1. W2MoVTe8 [P3m1]: MS2 maximum local spin moment 1.066 Bohr magnetons
2. zinc-blende SiGe [F-43m], +2% uniaxial strain along [001]: DFT (PBEsol) mean atomic volume 21.4 Å³/atom
3. V5Te4 [I4/m, no. 87], at 3 gigapascals: r2SCAN meta-GGA (remark: doubtful) N(E) within ~0.2 eV of E_F 0.310 states/eV per atom, spin polarization near the Fermi level 25.28 %, maximum local spin moment 2.336 Bohr magnetons
4. Zr3TaC2N2 [R-3m, no. 166], biaxially strained by -1% in the (0001) plane: r2SCAN meta-GGA out-of-plane strain normal to (0001) 0.685 %
5. Ba2Sc2O5 [P4/mmm], at 20 GPa: rigid-ion Morse (force field) C44 48.68 GPa, VRH Poisson's ratio 0.355, aggregate compressional wave velocity V_P 7.053 km/s, speed of sound (shear waves, polycrystal) 3.346 km/s, elastic Debye temperature θ_D 466.1 K
6. Mg4NiPtS8 [C2/m, no. 12], +1.6% [100] uniaxial strain: r2SCAN meta-GGA (remark: doubtful: the average over energy may be far from the value at the Fermi level itself, and can even change the other way) N(E) within ~0.4 eV of E_F 0.315 states/eV per atom
7. C8H8N2O2 [C2/c, no. 15]: HISS CBM effective mass 1.81 m_e
8. ScMn2Ga4 [I4/mmm, no. 139]: r2SCAN+rVV10 mean atomic volume 15.3 Å³/atom
9. Ba2InBi5 [I4mm, no. 107], -2.4% [110] uniaxial strain: PET-OMat-S (machine-learned potential) mean atomic volume 34.7 Å³/atom
10. AgCuCdSiTe4 [I-4, no. 82]: PET-OMat-S (machine-learned potential) shear modulus (VRH average) 16.65 GPa, isotropic Young's modulus in the Voigt–Reuss–Hill (VRH) scheme 44.17 GPa, C11 57.24 GPa, C12 36.23 GPa, C13 35.42 GPa, C33 54.17 GPa
11. CaH2Se2 [P-3m1, no. 164]: MS1 calculated minimum direct band gap 3.860 eV
12. Ni5AgIn9 [P31m], +1% biaxial strain in the (0001) plane: r2SCAN meta-GGA mean atomic volume 18.5 Å³/atom
13. Sr2CuFeO3Se [P4/nmm, no. 129], constrained to the Ca2CuFeO3Se lattice: HSE06 hybrid DFT maximum local spin moment 4.140 Bohr magnetons [observed: unstrained Sr2CuFeO3Se (P4/nmm): ordered moment = 4.07 μB (for Fe, 1.5 K, neutron powder diffraction)]
14. C4H12Ag2N4O8Pt [P21/c], at 2 GPa: DD-RSH-CAM calculated E_gap 4.67 eV
15. Y2AuPd3 [P4mm, no. 99]: HSE12 B_0 104 GPa
16. AgCuS [Ima2, no. 46]: PBEsol+D3(BJ) (remark: doubtful: it includes the strain energy of another functional's geometry) ΔE_f -0.03 eV per atom